formula; symmetry; theory; result; experimental value
defect chalcopyrite manganese gallium selenide; -; DFT-HSE06; "calculated minimum vertical gap between the valence and conduction bands 2.69 eV; calculated electronic band gap E_g with SOC included 2.64 eV; D_calc 4.73 g/cc; energy above the convex hull of competing phases -18 meV per atom"; band gap = 2.67 eV (defective chalcopyrite, single crystal, 0 K, temperature-dependent optical absorption), band gap = 2.5 eV (single crystal, 298 K, optical absorption edge)
ReTeS; F-43m, no. 216; r2SCAN+rVV10; calculated minimum vertical gap between the valence and conduction bands 0.79 eV; -
silicon monoselenide; Pnma, no. 62; DFT-HSE06; calculated minimum vertical gap between the valence and conduction bands 0.74 eV; -
Sc4Zr3O12; P-1; DFT-HSE06; calculated minimum vertical gap between the valence and conduction bands 5.87 eV; -
SrHfO3; R-3c; r2SCAN0; "calculated minimum vertical gap between the valence and conduction bands 6.96 eV; calculated electronic band gap E_g with SOC included 6.87 eV; D_calc 7.70 g/cc; energy above the convex hull of competing phases -45 meV per atom"; "SrHfO3 (Pnma): band gap = 6.1 eV (film, spectroscopic ellipsometry); SrHfO3 (cubic perovskite, Pm-3m): band gap = 6.1 eV; SrHfO3 (orthorhombic perovskite, Pnma): density = 7.6 g/cm³"
Y2Cu2O5; Pna21, no. 33; DFT-HSE06; "calculated minimum vertical gap between the valence and conduction bands 3.63 eV; D_calc 5.43 g/cc; energy above the convex hull of competing phases 3 meV per atom"; -
2H-MoSe2; P63/mmc; rev-vdW-DF2; calculated minimum vertical gap between the valence and conduction bands 1.42 eV; smallest direct gap = 1.55 eV (single crystal, 300 K, A exciton transition energy, exciton binding not added, piezoreflectance)
silicon pyrophosphate; P63/m, no. 176; DFT-HSE06; calculated minimum vertical gap between the valence and conduction bands 8.27 eV; -
hexagonal Li2O2; P63/mmc; DFT-HSE06; "calculated minimum vertical gap between the valence and conduction bands 4.69 eV; D_calc 2.38 g/cc; energy above the convex hull of competing phases -5 meV per atom"; optical gap = 3.0 eV (powder, 295 K, UV/Vis diffuse reflectance), density = 2.31 g/cm³
kolbeckite (ScPO4·2H2O); -; DFT-HSE06; calculated minimum vertical gap between the valence and conduction bands 7.16 eV; -
Ge3Te2S; P-3m1, no. 164; DFT-HSE06; calculated minimum vertical gap between the valence and conduction bands 0.38 eV; -
OsSn; P213, no. 198; DFT-HSE06; calculated minimum vertical gap between the valence and conduction bands 0.67 eV; -
Ca3N2; Ia-3; DFT-HSE06; calculated minimum vertical gap between the valence and conduction bands 2.09 eV; band gap = 1.55 eV (α, anti-bixbyite)
Na2NbH6; I4/mmm, no. 139; DFT-r2SCAN; calculated minimum vertical gap between the valence and conduction bands 1.51 eV; -
AgZn2BO4; I-42m, no. 121; DFT-HSE06; calculated minimum vertical gap between the valence and conduction bands 3.11 eV; -
BaTcO3; Pm-3m, no. 221; DFT-r2SCAN; calculated minimum vertical gap between the valence and conduction bands 1.47 eV; -